Simulation summary

Q: What does r²SCAN give for Pd3Au2Sn [P2/m]?
A: The mean atomic volume is 16.6 Å³/atom.

Task: estimate the HSE06 result for tetragonal LiZn₂GaPb [I4̄m2].
Answer: mean atomic volume 21.8 Å³/atom

Task: estimate the Stillinger-Weber (force field) result for tetragonal Cd₂SSe [P4̄m2] (+1.5% biaxial strain in the (110) plane).
Answer: mean atomic volume 26.7 Å³/atom

As measured, In2O3 (R-3c) has a volume of 12.61 Å³/atom (diffraction).
Task: estimate the HSE06 result for monoclinic In₂O₃ [C2/m].
Answer: mean atomic volume 12.2 Å³/atom

Task: estimate the GGA-PBEsol result for LuAsS2 [Cm].
Answer: mean atomic volume 24.8 Å³/atom

Task: estimate the PET-OMat-S (machine-learned potential) result for Sc2TiSnN [P4/mmm].
Answer: mean atomic volume 16.9 Å³/atom

Q: What does GGA-PBEsol give for hexagonal BaPdO₃ [P6₃22]?
A: The mean atomic volume is 16.6 Å³/atom.

Task: estimate the PET-OMAD-S (machine-learned potential) result for orthorhombic ZrMoN [Pmn2₁].
Answer: mean atomic volume 13.5 Å³/atom

Task: estimate the r2SCAN+SOC result for tetragonal VIr₂Rh [P4/mmm].
Answer: mean atomic volume 13.7 Å³/atom

Task: estimate the LDA result for cubic CaMgAgGa [F4̄3m].
Answer: mean atomic volume 19.7 Å³/atom

Task: estimate the GGA-PBEsol result for Cs4Cu4Te3Se [Cm] (-1.5% uniaxial strain along [100]).
Answer: mean atomic volume 38.9 Å³/atom

Task: estimate the r²SCAN result for CdZnGeO4 [Imma].
Answer: mean atomic volume 11.6 Å³/atom